Computed values

At the HSE06 hybrid DFT level, Hf3Ga2InSe9 (No. 162) shows a calculated smallest direct gap of 1.56 eV and a calculated band gap including spin-orbit coupling of 0.95 eV.
At the HSE06 hybrid DFT level, AgThCsPo3 (No. 63) shows a calculated smallest direct gap of 1.60 eV and a calculated band gap including spin-orbit coupling of 0.90 eV.
At the HSE06 hybrid DFT level, SnHgLi2Te4 (No. 121) shows a calculated smallest direct gap of 1.27 eV.
According to HSE06 hybrid DFT, high quartz (silicon(IV) oxide) has a calculated smallest direct gap of 7.70 eV. When SiO2 (P42/mnm) is measured, the optical gap is 8.75 eV (single crystal, 290 K, optical absorption threshold).
According to HSE06 hybrid DFT, Ag2BaSiSe4 (No. 121) has a calculated smallest direct gap of 1.94 eV and a calculated band gap including spin-orbit coupling of 1.24 eV. Measurements on it find a band gap of 1.83 eV (tetragonal).
According to HSE06 hybrid DFT, CuInTiS3 (Cmcm) has a calculated smallest direct gap of 0.16 eV and a calculated band gap including spin-orbit coupling of 0.16 eV.
At the HSE06 hybrid DFT level, C2N2Se (No. 64) shows a calculated smallest direct gap of 4.84 eV and a calculated band gap including spin-orbit coupling of 4.84 eV.
At the HSE06 hybrid DFT level, AlCuSi2P4 (No. 82) shows a calculated smallest direct gap of 1.66 eV, a mass per unit volume of 3.03 g/cc and an E_hull (compound itself excluded from the hull) of -11 meV atom⁻¹.
At the r2SCAN meta-GGA level, CdAs2O6 (cadmium metaarsenate) (No. 162) shows a calculated smallest direct gap of 3.44 eV.
At the HSE06 hybrid DFT level, InS (Pnnm) shows a calculated smallest direct gap of 2.55 eV and a calculated band gap including spin-orbit coupling of 2.20 eV. Experiment gives InS (Pnnm) a smallest direct gap of 2.45 eV (single crystal, 290 K, electroreflectance) and a band gap of 1.9 eV (single crystal, 300 K, optical measurements).
According to HSE06 hybrid DFT, AgCrSe2 (silver chromium diselenide) (No. 160) has a calculated smallest direct gap of 1.93 eV and a calculated band gap including spin-orbit coupling of 1.10 eV. Measurements on it find a band gap of 0.5 eV (ordered layered phase, single crystal, optical conductivity from reflectivity). Measurements on AgCrSe2 (R3m) find a smallest direct gap of 0.84 eV (film, 100 nm, optical absorption edge).
At the HSE06 hybrid DFT level, Pb2HfS4 (Pbam) shows a calculated smallest direct gap of 1.86 eV.
At the HSE06 hybrid DFT level, LiAl5Sb5I (Pmn21) shows a calculated smallest direct gap of 1.86 eV.
According to HSE06 hybrid DFT, Ga3InO6 (No. 8) has a calculated smallest direct gap of 3.62 eV, a calculated band gap including spin-orbit coupling of 3.36 eV, a mass per unit volume of 5.93 g/cc and an E_hull (compound itself excluded from the hull) of 94 meV atom⁻¹. Experiment gives (In0.25Ga0.75)2O3 (alloy) a band gap of 4.55 eV (film). Experiment gives In0.5Ga1.5O3 (alloy, monoclinic beta-Ga2O3 type (dominant), C2/m) a band gap of 4.55 eV (film).
At the HSE06 hybrid DFT level, CdHgP4 (No. 14) shows a calculated smallest direct gap of 1.05 eV and a calculated band gap including spin-orbit coupling of 0.96 eV.
At the HSE06 hybrid DFT level, Al3ZnGeN5 (No. 4) shows a calculated smallest direct gap of 4.57 eV, a calculated band gap including spin-orbit coupling of 4.56 eV, a mass per unit volume of 4.46 g/cc and an E_hull (compound itself excluded from the hull) of 6 meV atom⁻¹.
At the r²SCAN+rVV10 level, NaZnHTe (P21/m) shows a calculated smallest direct gap of 2.35 eV.
At the r²SCAN+rVV10 level, ilmenite-type SnTiO3 (No. 148) shows a calculated smallest direct gap of 1.61 eV.
At the HSE06 hybrid DFT level, Sn2Ag2SrCl8 (No. 34) shows a calculated smallest direct gap of 4.05 eV.
At the HSE06 hybrid DFT level, PbI2 (plumbous iodide) (No. 66) shows a calculated smallest direct gap of 2.40 eV. In the lab, PbI2 (P-3m1) shows a band gap of 2.3 eV.
At the r2SCAN meta-GGA level, WMgCaBaO6 (No. 1) shows a calculated smallest direct gap of 3.49 eV.
At the HSE06 hybrid DFT level, CsOH·3H2O (P21/c) shows a calculated smallest direct gap of 6.51 eV.
According to HSE06 hybrid DFT, VCuRb2Te2Se2 (No. 15) has a calculated smallest direct gap of 1.79 eV.
According to HSE06 hybrid DFT, ScCrO3 (scandium chromite) (No. 62) has a calculated smallest direct gap of 4.34 eV.
According to HSE06 hybrid DFT, Sb4Se3S3 (P21/m) has a calculated smallest direct gap of 1.64 eV and a calculated band gap including spin-orbit coupling of 1.48 eV. Experimentally, Sb4Se3S3 (alloy, Pnma) has a band gap of 1.33 eV (nanostructure, optical absorption).
At the HSE06 hybrid DFT level, yttrium hafnate pyrochlore shows a calculated smallest direct gap of 4.80 eV.
According to HSE06 hybrid DFT, SrSiO4H2 (No. 43) has a calculated smallest direct gap of 6.91 eV.
According to HSE06 hybrid DFT, CuInTe2 (copper indium ditelluride) (No. 19) has a calculated smallest direct gap of 1.11 eV. Experimentally, CuInTe2 (I-42d) has a band gap of 0.96 eV (approximate).
At the HSE06 hybrid DFT level, Mg2Ca6Sb2Te5 (No. 166) shows a calculated smallest direct gap of 2.62 eV and a calculated band gap including spin-orbit coupling of 1.52 eV.
At the HSEsol level, LiPa3O8 (Pm-3m) shows a calculated smallest direct gap of 4.40 eV, a mass per unit volume of 9.44 g/cc and an E_hull (compound itself excluded from the hull) of -34 meV atom⁻¹.
According to HSE06 hybrid DFT, Y2O2(CO3) (yttrium dioxycarbonate) (No. 63) has a calculated smallest direct gap of 6.03 eV.
At the HSE06 hybrid DFT level, BeZn3O4 (No. 121) shows a calculated smallest direct gap of 3.38 eV.